In experiments on ScAuGe (P63mc), the volume is 18.34 Å³/atom (diffraction). tetragonal ScAuGe (P4/nmm, No. 129) was studied in GGA-PBE, where its volume equals 22.1 Å3/atom. Within r²SCAN, monoclinic IrCu5 (C2/m, No. 12) is found to have a volume of 12.1 Å3/atom. tetragonal Ca4BiSbO (I4mm, No. 107) was studied in revPBE+D3(BJ), where its volume equals 25.3 Å3/atom. Within rev-vdW-DF2, monoclinic ZrMoSe2Te2 (Pm, No. 6) is found to have a volume of 24.6 Å3/atom. Within PET-OMat-S (machine-learned potential), monoclinic Ta4Ti2NbVB8 (C2/m, No. 12) is found to have a volume of 11.7 Å3/atom. Experimentally, Li2CN2 (I4/mmm) has a volume of 11.78 Å³/atom (diffraction). Within MACE-MPA-0 (machine-learned potential), Li2CN2 (I4/mmm) is found to have a volume of 11.6 Å3/atom. monoclinic ZrTiSi4 (C2/m, No. 12) was studied in GGA-PBEsol, where its volume equals 15.2 Å3/atom. trigonal PbSi5C6 (P31m, No. 157) was studied in GGA-PBE, where its volume equals 11.6 Å3/atom. Within r²SCAN, orthorhombic In2AlGaPAs3 (Pmm2, No. 25) is found to have a volume of 24.8 Å3/atom. Within GGA-PBEsol, trigonal Sr4Al3GaSi4H4 (P3m1, No. 156) is found to have a volume of 18.3 Å3/atom. rhombohedral ZrRuN2 (R-3m, No. 166) was studied in MACE-MPA-0 (machine-learned potential), where its volume equals 10.9 Å3/atom. NaLiNb2O6 (R3) was studied in LDA, where its volume equals 11.0 Å3/atom. tetragonal CuAuSn (I4/mmm, No. 139) was studied in GGA-PBEsol, where its volume equals 17.8 Å3/atom. Within PET-OMat-S (machine-learned potential), tetragonal La2MnCoSi2 (P-4m2, No. 115) is found to have a volume of 20.5 Å3/atom. Within GGA-PBEsol, Ni4Fe3Pt (I4/mmm) is found to have a volume of 11.4 Å3/atom. BiSb3STeSe4 (Cm) was studied in PBE+D3(BJ), where its volume equals 27.5 Å3/atom.